DFT results

We ran r2SCAN on triclinic Ga$_2$Se$_2$Te [P1] and found that its lattice constant a is 6.901 Å, its cell parameter along the b axis is 6.928 Å, its lattice parameter c is 6.939 Å, its density ρ is 5.111 g/cm3, its mean nearest-neighbor separation is 2.433 Å and its shortest Se nearest-neighbour distance is 2.344 Å. When monoclinic IrPt$_5$ [C2/m] (at 8 GPa) is calculated with r2SCAN, the lattice constant a is 9.107 Å, the cell parameter along the b axis is 2.754 Å, the lattice parameter c is 7.780 Å, the density ρ is 21.96 g/cm3, the mean nearest-neighbor separation is 2.720 Å and the shortest Pt nearest-neighbour distance is 2.707 Å. We ran r2SCAN on BaSrNi6 [R-3m] (at 6 GPa) and found that its lattice constant a is 3.991 Å, its lattice parameter c is 30.16 Å, its density ρ is 6.910 g/cm3, its mean nearest-neighbor separation is 2.438 Å, its shortest Sr nearest-neighbour distance is 2.757 Å and its d$_{max}$ from Sr to its first coordination shell is 2.757 Å. When tetragonal ordered CdS$_{0.8}$Se$_{0.2}$ [I4/m] is calculated with r2SCAN, the lattice constant a is 8.705 Å, the lattice parameter c is 5.512 Å, the density ρ is 6.117 g/cm3, the mean nearest-neighbor separation is 2.700 Å, the shortest S nearest-neighbour distance is 2.686 Å and the d$_{max}$ from S to its first coordination shell is 2.765 Å. We ran HSE06 on orthorhombic Ag$_2$HfRb$_2$Se$_4$ [C222] and found that its lattice constant a is 6.305 Å, its cell parameter along the b axis is 14.09 Å, its lattice parameter c is 6.277 Å, its density ρ is 5.246 g/cm3 and its mean nearest-neighbor separation is 2.803 Å. We ran PBEsol on L12-ordered CoPt$_3$ and found that its lattice constant a is 3.828 Å, its density ρ is 19.07 g/cm3, its mean nearest-neighbor separation is 2.707 Å, its shortest Co nearest-neighbour distance is 2.707 Å and its d$_{max}$ from Co to its first coordination shell is 2.707 Å. Experiment gives it a = 3.831 Å (ordered Cu3Au type). We ran r2SCAN on rhombohedral BaCu$_4$P$_2$ [R-3m] ((0001) biaxial strain, ε = -2%) and found that its lattice constant a is 3.982 Å, its lattice parameter c is 24.77 Å, its density ρ is 6.641 g/cm3, its mean nearest-neighbor separation is 2.462 Å, its shortest P nearest-neighbour distance is 2.314 Å and its d$_{max}$ from P to its first coordination shell is 2.631 Å. We ran r²SCAN+rVV10 on trigonal C$_7$Pb$_8$Si [P3m1] (at 2 GPa) and found that its lattice constant a is 3.253 Å, its lattice parameter c is 32.84 Å, its density ρ is 9.768 g/cm3, its mean nearest-neighbor separation is 2.116 Å and its mean first-shell distance at the Pb site is 2.297 Å. When triclinic C$_2$H$_4$FNS [P-1] (at 2 GPa) is calculated with HSE06+D3, the lattice constant a is 4.938 Å, the cell parameter along the b axis is 5.673 Å, the lattice parameter c is 7.118 Å, the density ρ is 1.708 g/cm3, the mean nearest-neighbor separation is 1.186 Å and the d$_{max}$ from H to its first coordination shell is 1.093 Å. We ran PBEsol on orthorhombic CuNaSe [Cmme] ((001) biaxial strain, ε = +1%) and found that its lattice constant a is 6.915 Å, its cell parameter along the b axis is 8.625 Å, its lattice parameter c is 4.875 Å, its density ρ is 3.780 g/cm3, its mean nearest-neighbor separation is 2.480 Å and its shortest Cu nearest-neighbour distance is 2.252 Å. When rhombohedral Ge$_2$MnTe$_4$ [R-3m] ((0001) biaxial strain, ε = +1%) is calculated with r²SCAN+rVV10, the lattice constant a is 4.037 Å, the lattice parameter c is 41.03 Å, the density ρ is 6.114 g/cm3, the mean nearest-neighbor separation is 2.772 Å, the shortest Mn nearest-neighbour distance is 2.779 Å and the d$_{max}$ from Mn to its first coordination shell is 2.779 Å. When tetragonal FePPd [P4/nmm] is calculated with r2SCAN, the lattice constant a is 3.603 Å, the lattice parameter c is 5.868 Å, the density ρ is 8.423 g/cm3 and the mean nearest-neighbor separation is 2.248 Å. When TiO2(B) [C2/m] is calculated with HSE06, the lattice constant a is 12.16 Å, the cell parameter along the b axis is 3.724 Å, the lattice parameter c is 6.537 Å, the density ρ is 3.746 g/cm3, the mean nearest-neighbor separation is 1.844 Å and the conventional unit cell angle β is 107.0 °. In experiments on it, a = 12.179, b = 3.741, c = 6.525 Å (powder, diffraction, on the paper's own axes) and the density is 3.73 g/cm³ (TiO2(B), monoclinic). When monoclinic CaO$_5$SrTe [Cm] is calculated with PBEsol, the lattice constant a is 10.92 Å, the cell parameter along the b axis is 4.096 Å, the lattice parameter c is 6.652 Å, the density ρ is 4.415 g/cm3, the mean nearest-neighbor separation is 2.025 Å and the conventional unit cell angle β is 122.1 °. We ran r2SCAN on tetragonal ordered Ta$_{0.1}$Nb$_{0.9}$ [P4/mmm] and found that its lattice constant a is 3.300 Å, its lattice parameter c is 16.50 Å, its density ρ is 9.399 g/cm3, its mean nearest-neighbor separation is 2.855 Å, its shortest Nb nearest-neighbour distance is 2.851 Å and its d$_{max}$ from Nb to its first coordination shell is 2.866 Å. When hexagonal Se$_8$TaW$_3$ [P-6m2] ((0001) biaxial strain, ε = +1.6%) is calculated with r²SCAN+rVV10, the lattice constant a is 3.400 Å, the lattice parameter c is 26.01 Å, the density ρ is 8.699 g/cm3, the mean nearest-neighbor separation is 2.562 Å, the shortest Se nearest-neighbour distance is 2.554 Å and the d$_{max}$ from Se to its first coordination shell is 2.584 Å. We ran r²SCAN+D3(BJ) on tetragonal CO$_2$ [P4$_2$/mnm] (remark: doubtful) and found that its lattice constant a is 4.262 Å. When monoclinic Ag$_3$AuBa$_3$In$_2$ [Cm] ((100) biaxial strain, ε = +0.5%) is calculated with r2SCAN, the lattice constant a is 12.15 Å, the cell parameter along the b axis is 5.008 Å, the lattice parameter c is 9.635 Å, the density ρ is 7.049 g/cm3, the mean nearest-neighbor separation is 3.049 Å and the shortest Ag nearest-neighbour distance is 2.831 Å. We ran HSE06 on monoclinic Bi$_2$F$_8$Fe [C2/m] and found that its lattice constant a is 9.987 Å, its cell parameter along the b axis is 7.340 Å, its lattice parameter c is 4.774 Å, its density ρ is 6.320 g/cm3, its mean nearest-neighbor separation is 2.106 Å and its conventional unit cell angle β is 110.0 °. When scheelite AsGdO$_4$ is calculated with PBEsol, the lattice constant a is 5.033 Å, the lattice parameter c is 11.28 Å, the density ρ is 6.881 g/cm3 and the mean nearest-neighbor separation is 1.817 Å. When orthorhombic ordered Ba$_{0.25}$Sr$_{0.75}$Se$_{0.25}$Te$_{0.75}$ [Amm2] ((010) biaxial strain, ε = -2%) is calculated with HSE06, the lattice constant a is 4.620 Å, the cell parameter along the b axis is 13.49 Å, the lattice parameter c is 9.257 Å, the density ρ is 4.963 g/cm3, the mean nearest-neighbor separation is 3.237 Å and the shortest Ba nearest-neighbour distance is 3.253 Å. We ran r2SCAN on tetragonal BCr$_2$ [I4/mcm] (uniaxial strain ∥ [001]: +1%) and found that its lattice constant a is 5.092 Å, its lattice parameter c is 4.280 Å, its density ρ is 6.872 g/cm3, its mean nearest-neighbor separation is 2.167 Å, its shortest B nearest-neighbour distance is 2.140 Å and its d$_{max}$ from B to its first coordination shell is 2.181 Å. In experiments on unstrained BCr2 (I4/mcm), a = 5.185, c = 4.316 Å (diffraction). In experiments on unstrained BCr2 (tetragonal, I4/mcm), the density is 6.53 g/cm³. We ran r²SCAN+D3(BJ) on C14H10 [P21] (at 3 GPa) and found that its lattice constant a is 7.811 Å, its cell parameter along the b axis is 5.603 Å, its lattice parameter c is 8.907 Å, its density ρ is 1.525 g/cm3, its mean nearest-neighbor separation is 1.133 Å and its shortest C nearest-neighbour distance is 1.076 Å. In experiments on C14H10 (P21), a = 8.474, b = 6.172, c = 9.48 Å (299 K, X-ray diffraction, on the paper's own axes). We ran r²SCAN+D3(BJ) on monoclinic CoTaTe$_2$ [P2$_1$/c] (at 3 GPa) and found that its lattice constant a is 7.940 Å, its cell parameter along the b axis is 6.188 Å, its lattice parameter c is 7.638 Å, its density ρ is 9.829 g/cm3, its mean nearest-neighbor separation is 2.522 Å and its shortest Co nearest-neighbour distance is 2.466 Å. In experiments on CoTaTe2 (P21/c), a = 8.152, b = 6.265, c = 7.795 Å (298 K, powder X-ray diffraction, on the paper's own axes). When tetragonal C$_2$SiTi [P-4m2] is calculated with r2SCAN, the lattice constant a is 3.189 Å, the lattice parameter c is 4.617 Å, the density ρ is 3.535 g/cm3 and the mean nearest-neighbor separation is 1.941 Å. When monoclinic C$_6$I$_6$ [P2$_1$/c] ((001) biaxial strain, ε = -1.5%) is calculated with HSE06+D3, the lattice constant a is 8.790 Å, the cell parameter along the b axis is 4.431 Å, the lattice parameter c is 18.06 Å, the density ρ is 4.369 g/cm3, the mean nearest-neighbor separation is 1.745 Å and the shortest I nearest-neighbour distance is 2.087 Å. When C6I6 (P21/c) is measured, a = 8.87, b = 4.29 Å (on the paper's own axes). When rhombohedral ordered Ge$_{2.5}$Si$_{2.5}$C$_2$ [R3m] (at 8 GPa) is calculated with r2SCAN, the lattice constant a is 3.327 Å, the lattice parameter c is 62.27 Å, the density ρ is 4.603 g/cm3, the mean nearest-neighbor separation is 2.004 Å, the shortest Ge nearest-neighbour distance is 1.949 Å and the d$_{max}$ from Ge to its first coordination shell is 2.331 Å. We ran r2SCAN on tetragonal ordered Zr$_4$CuAs$_{0.5}$P$_{0.5}$ [P4/m] (at 10 GPa) and found that its lattice constant a is 6.374 Å, its lattice parameter c is 10.57 Å, its density ρ is 7.445 g/cm3, its mean nearest-neighbor separation is 2.696 Å, its shortest Zr nearest-neighbour distance is 2.710 Å and its d$_{max}$ from Zr to its first coordination shell is 3.446 Å. When Ag2CdSiS2Se2 [C2] (+1.6% biaxial strain in the (001) plane) is calculated with HSE06, the lattice constant a is 13.33 Å, the cell parameter along the b axis is 5.774 Å, the lattice parameter c is 5.594 Å, the density ρ is 4.930 g/cm3, the mean nearest-neighbor separation is 2.342 Å and the shortest Cd nearest-neighbour distance is 2.594 Å. We ran r²SCAN+D3(BJ) on VPt2S6 [P-3m1] and found that its lattice constant a is 3.482 Å, its lattice parameter c is 15.71 Å, its density ρ is 6.378 g/cm3 and its mean nearest-neighbor separation is 2.384 Å. When orthorhombic AsSc$_5$Te$_4$ [Immm] is calculated with r2SCAN, the lattice constant a is 4.071 Å, the cell parameter along the b axis is 5.787 Å, the lattice parameter c is 20.80 Å, the density ρ is 5.489 g/cm3 and the mean nearest-neighbor separation is 2.840 Å. When orthorhombic Ce$_2$Cl$_5$O$_2$ [Cmmm] ((010) biaxial strain, ε = -1.5%) is calculated with r2SCAN, the lattice constant a is 8.377 Å, the cell parameter along the b axis is 14.02 Å, the lattice parameter c is 4.057 Å, the density ρ is 3.412 g/cm3, the mean nearest-neighbor separation is 2.451 Å and the shortest Cl nearest-neighbour distance is 2.770 Å.